Calculated properties

Task: estimate the DFT (PBE) result for Ta2NbN3 (space group Pmc21, orthorhombic) (under biaxial strain of +0.5% in the (100) plane).
Answer: atomic volume 11.6 A^3/atom

Q: What does DFT (PBEsol) give for In2AlNP2 (space group P3m1, trigonal)?
A: The second-order elastic constant C44 is 32.48 GPa.

Q: What does RPBE give for V2RuFe (space group P4/mmm) (-1.6% biaxial strain in the (100) plane)?
A: The atomic volume is 13.0 A^3/atom.

Task: estimate the GFN1-xTB (tight binding) result for 4H-carborundum (starting from the P63mc structure).
Answer: E − E(P3m1) -658.2 meV/atom

Q: What does DFT (PBE) give for Zr2GaSi3 (space group C2/m)?
A: The theoretical density is 5.428 g cm⁻³, the nearest-neighbor distance averaged over all atoms is 2.594 Å, the unit cell dimension a is 14.78 Å, the length of lattice vector b is 3.752 Å, the unit cell dimension c is 7.426 Å and the lattice parameter β (conventional cell) is 90.05 degrees.

Task: estimate the rSCAN result for Mn3Fe5 (space group Im-3m).
Answer: DOS near EF (about ±0.2 eV) 0.914 states/eV per atom, near-EF spin polarization 46.29 % and largest atomic spin magnetic moment 2.309 μ_B

In the lab, SnO2 (rutile, P42/mnm) shows an electronic permittivity of 3.9. In the lab, SnO2 (tetragonal, P42/mnm) shows a refractive index of 1.997 (293 K).
Q: What does DFT (PBE) give for SnO2 (space group P3221)?
A: The min. optical phonon freq. at Γ (imag. as negative) is 94.09 cm-1, the mean electronic dielectric constant ε∞ is 3.651 and the polarization-averaged long-wavelength refractive index is 1.911.

Q: What does DFT (PBEsol) give for CdSiSb2 (space group P4/mmm, tetragonal)?
A: The E_form is 0.29 eV per atom.

Task: estimate the r2SCAN meta-GGA result for ordered PdNi3Ge0.5Si3.5 (space group Pm, monoclinic).
Answer: DOS near EF (about ±0.4 eV) 0.280 states/eV per atom

Task: estimate the PET-OMat-S (machine-learned potential) result for CuPt-ordered InAs0.5Sb0.5 (under biaxial strain of -0.8% in the (11-20) plane).
Answer: atomic volume 32.7 A^3/atom

Task: estimate the vdW-DF-cx result for L12 yttrium trialuminide (space group Pm-3m, cubic).
Answer: incompressibility 79 GPa

Q: What does DFT (PBEsol) give for Sn2C (space group I41/amd, tetragonal)?
A: The E_form is 0.92 eV per atom.

Task: estimate the DFT (PBE) result for hcp La (space group P63/mmc) (remark: doubtful).
Answer: ⟨vF⟩ 2.899 10⁵ m/s

Experimentally, unstrained CrO3 (Ama2) has a volume of 14.71 Å³/atom (diffraction).
Task: estimate the PBE+D3(BJ) result for CrO3 (chromic anhydride) (space group Ama2, orthorhombic) (uniaxial strain ∥ [001]: -1.5%).
Answer: atomic volume 14.5 A^3/atom

Task: estimate the PET-OMAD-S (machine-learned potential) result for ordered K0.5Na0.5ZnF3 (space group Fm-3m, cubic) (at a pressure of 12 GPa).
Answer: atomic volume 11.6 A^3/atom

Task: estimate the DFT (PBEsol) result for half-Heusler ZrCoBi (uniaxial strain ∥ [001]: -1%).
Answer: theoretical density 10.37 g cm⁻³, nearest-neighbor distance averaged over all atoms 2.654 Å, minimum first-shell distance around Co 2.654 Å, distance from Co to its farthest first-shell neighbor 2.654 Å and mean transverse strain ε_trans 0.215 %

Q: What does DFT (PBEsol) give for In2Al3B3N8 (space group Pm)?
A: The atomic volume is 9.6 A^3/atom.

Task: estimate the PBE0@PBE result for CdZn2Se3 (space group P3m1) (+1% uniaxial strain along [11-20]).
Answer: theoretical band gap 2.39 eV

Task: estimate the r²SCAN+rVV10 result for Ga2CCl2 (space group P-3m1, trigonal).
Answer: atomic volume 15.8 A^3/atom

Q: What does DFT (PBE) give for HfWC2 (space group R-3m, rhombohedral) (+2% axial strain along [1-100] at fixed cross-section)?
A: The DOS near EF (about ±0.2 eV) is 0.292 states/eV per atom, the ⟨vF⟩ is 5.887 10⁵ m/s, the energy difference ΔE with respect to the unstrained lattice is 7.705 meV/atom and the longitudinal stress in uniaxial tension (+) or compression (−) is 10.72 GPa.

Q: What does r2SCAN meta-GGA give for SnWS5 (space group C2, monoclinic)?
A: The CBM effective mass is 0.28 m0.

Q: What does PW91 give for Re2Pt2SnSb (space group R3m, rhombohedral)?
A: The DOS near EF (about ±0.2 eV) is 1.010 states/eV per atom, the near-EF spin polarization is -4.03 % and the largest atomic spin magnetic moment is 1.375 μ_B.

Task: estimate the r2SCAN meta-GGA result for Ca4MnV3O13 (space group R3m).
Answer: theoretical E_CBM − E_VBM over the mesh k-points only (may exceed the true Eg, taken as 0 if below 0.1 eV) 0.00 eV

Q: What does DFT (PBE) give for kieserite-type H2CoSeO5?
A: The E_form is -0.77 eV per atom.

Q: What does revPBE+D3(BJ) give for Al3As2Sb (space group P3m1, trigonal)?
A: The E_form is -0.22 eV per atom.

Q: What does GLLB-SC give for a free-standing 2D crystal of ScBiSb2S6?
A: The CBM effective mass is 0.30 m0.

Task: estimate the DFT (PBE) result for CsCdF2I (space group Pmmm, orthorhombic) (under biaxial strain of +1% in the (001) plane).
Answer: theoretical band gap 2.16 eV

As measured, HfSiO4 (I41/amd) has a volume of 10.73 Å³/atom (diffraction).
Task: estimate the DFT (PBE) result for HfSiO4 (space group Pmc21).
Answer: atomic volume 20.3 A^3/atom

Experiment gives CsBr (Pm-3m) at ambient pressure a melting point of 908 K (evaluated literature value).
Task: estimate the r2SCAN meta-GGA result for CsCl-type caesium bromide (space group Pm-3m, cubic) (at a pressure of 1.5 GPa).
Answer: melting point 1361 K

Task: estimate the PET-OMat-S (machine-learned potential) result for CdHgZnTe3 (space group Cc).
Answer: E_form -0.36 eV per atom

Task: estimate the DFT (PBE) result for ordered Ca0.5Sr0.5TiO3 (space group Pmm2, orthorhombic) (uniaxial strain ∥ [100]: +1.5%).
Answer: unit cell dimension a 3.940 Å, length of lattice vector b 7.747 Å, unit cell dimension c 4.027 Å, theoretical density 4.315 g cm⁻³, nearest-neighbor distance averaged over all atoms 2.023 Å and minimum first-shell distance around Ca 2.442 Å

Task: estimate the DFT-LDA result for CrPdOSe (space group Cm, monoclinic) (+3.38% shear, axes [010] and [100]).
Answer: DOS near EF (about ±0.4 eV) 0.640 states/eV per atom, largest atomic spin magnetic moment 1.946 μ_B, energy difference ΔE with respect to the unstrained lattice 1.926 meV/atom and shearing stress (τ) 1.342 GPa